crystal  space group  functional  ΔE<sub>f</sub> [eV/atom]  observed
rock salt ZrC  Fm-3m  r²SCAN  -1.07  formation enthalpy = -207.1 kJ/mol, or -1.073 eV/atom (298 K)